Calculated properties

When BaHgSe2 (space group Pmc21) is calculated with BEEF-vdW, the unit-cell parameter a is 4.471 Å, the unit-cell parameter b is 15.282 Å and the lattice parameter c is 7.795 Å. Measurements on BaHgSe2 (Pmc21) find a = 4.358, b = 14.881, c = 7.59 Å (153 K, diffraction, on the paper's own axes).
We ran r2SCAN+D4 on BiTeI (bismuth telluride iodide) (space group P3m1) and found that its unit-cell parameter a is 4.373 Å and its lattice parameter c is 7.075 Å. Measurements on it find a = 4.31, c = 6.83 Å (CdI2 type (C6)).
When Tl2O3 (space group Ia-3) is calculated with r2SCAN+rVV10, the unit-cell parameter a is 10.564 Å. As measured, it has a = 10.59 Å (D5_3 (bixbyite type), diffraction).
When anatase titania (space group I41/amd) is calculated with vdW-DF3-opt2, the unit-cell parameter a is 3.789 Å and the lattice parameter c is 9.554 Å. In experiments on it, a = 3.785, c = 9.514 Å (anatase).
We ran MS2 on Cd2SiO4 (cadmium orthosilicate) (space group Fddd) and found that its unit-cell parameter a is 5.990 Å, its unit-cell parameter b is 9.821 Å and its lattice parameter c is 11.864 Å. When Cd2SiO4 (Fddd) is measured, a = 6.011 Å (single crystal, single-crystal X-ray diffraction, on the paper's own axes).
We ran MS2 on A15 Ti3Au and found that its unit-cell parameter a is 5.068 Å. Experiment gives it a = 5.1 Å (cP8).
When Cs2ZnGe3Se8 (space group P212121) is calculated with r2SCAN+D3, the unit-cell parameter a is 7.587 Å, the unit-cell parameter b is 12.577 Å and the lattice parameter c is 17.687 Å. Measurements on it find a = 7.576, b = 12.619, c = 17.654 Å (293 K, diffraction, on the paper's own axes).
We ran HSEsol on farringtonite (tribasic magnesium phosphate) and found that its unit-cell parameter a is 5.058 Å, its unit-cell parameter b is 8.175 Å, its lattice parameter c is 8.804 Å and its interaxial angle β is 120.81 °. In the lab, it shows a = 7.604, b = 8.239, c = 5.079 Å (farringtonite, Mg3(PO4)2-I, 298 K, P21/n setting, powder XRD, on the paper's own axes).
We ran r2SCAN+D4 on L12 PdAu3 (space group Pm-3m) and found that its unit-cell parameter a is 4.052 Å.
When alpha-tungsten(VI) chloride is calculated with PBEsol, the unit-cell parameter a is 6.243 Å and the lattice parameter c is 16.860 Å. Experiment gives it a = 6.09, c = 16.68 Å (α).
We ran optB86b-vdW on alpha-titanium silicocarbide and found that its unit-cell parameter a is 3.062 Å and its lattice parameter c is 17.643 Å. Experiment gives Ti3SiC2 (P63/mmc) a = 3.067, c = 17.671 Å (312 MAX phase).
When wulfenite (lead(II) molybdate) (space group I41/a) is calculated with HSEsol, the unit-cell parameter a is 5.409 Å and the lattice parameter c is 11.934 Å. In the lab, it shows a = 5.435, c = 12.11 Å (wulfenite).
We ran OFR2 on SbTeI (antimony telluride iodide) (space group C2/m) and found that its unit-cell parameter a is 13.890 Å, its unit-cell parameter b is 4.223 Å, its lattice parameter c is 9.309 Å and its interaxial angle β is 129.39 °. Experimentally, SbTeI (C2/m) has a = 13.698, b = 4.229, c = 9.191 Å (monoclinic, single crystal, single-crystal XRD, on the paper's own axes).
When EuGa2Se4 (space group Fddd) is calculated with PBE+D3, the unit-cell parameter a is 12.758 Å, the unit-cell parameter b is 21.100 Å and the lattice parameter c is 21.255 Å. In experiments on it, a = 12.736, b = 21.336, c = 21.579 Å (diffraction, on the paper's own axes).
We ran vdW-DF3-opt2 on Li2SiO3 (space group Cmc21) and found that its unit-cell parameter a is 9.377 Å, its unit-cell parameter b is 5.373 Å and its lattice parameter c is 4.685 Å. Experiment gives Li2SiO3 (Cmc21) a = 9.36, b = 5.395, c = 4.675 Å (diffraction, on the paper's own axes).
We ran r2SCAN+rVV10 on Cs2AgBiCl6 double perovskite (space group Fm-3m) and found that its unit-cell parameter a is 10.719 Å. When it is measured, a = 10.777 Å (double perovskite).
When RbY(TeO3)2 (space group Pnma) is calculated with revPBE+D3, the unit-cell parameter a is 13.611 Å, the unit-cell parameter b is 6.120 Å and the lattice parameter c is 8.629 Å. In the lab, it shows a = 13.728, b = 6.041, c = 8.632 Å (298 K, diffraction, on the paper's own axes).
When α-zinc orthosilicate is calculated with r2SCAN+rVV10, the unit-cell parameter a is 13.901 Å and the lattice parameter c is 9.269 Å. In experiments on it, a = 13.94, c = 9.309 Å (willemite (phenacite type), 298 K, X-ray diffraction).
When O'3-NaNiO2 (space group C2/m) is calculated with revPBE, the unit-cell parameter a is 5.569 Å, the unit-cell parameter b is 2.873 Å, the lattice parameter c is 5.706 Å and the interaxial angle β is 111.67 °. In experiments on it, a = 5.321, b = 2.844, c = 5.582 Å (powder diffraction, on the paper's own axes).
We ran MS2 on NbFeSb (space group F-43m) and found that its unit-cell parameter a is 5.897 Å. Experiment gives it a = 5.95 Å (half-Heusler, ceramic).
We ran vdW-DF-cx on CsSCN (space group Pnma) and found that its unit-cell parameter a is 7.933 Å, its unit-cell parameter b is 6.223 Å and its lattice parameter c is 8.339 Å. As measured, it has a = 7.978, b = 6.332, c = 8.332 Å (diffraction, on the paper's own axes).
We ran PBEsol on BaY2ZnO5 (space group Pnma) and found that its unit-cell parameter a is 12.245 Å, its unit-cell parameter b is 5.670 Å and its lattice parameter c is 7.028 Å. As measured, it has a = 7.07, b = 12.337, c = 5.709 Å (orthorhombic green phase (BaY2CuO5 type), (Pbnm setting, x-ray powder Rietveld refinement, on the paper's own axes).
When L12 ZrRh3 is calculated with r2SCAN0, the unit-cell parameter a is 3.898 Å. As measured, ZrRh3 (Pm-3m) has a = 3.927 Å (Cu3Au type).
When Pb2Nb2O3(SeO3)4 (space group C2/c) is calculated with BEEF-vdW, the unit-cell parameter a is 26.987 Å, the unit-cell parameter b is 7.242 Å, the lattice parameter c is 7.934 Å and the interaxial angle β is 94.40 °.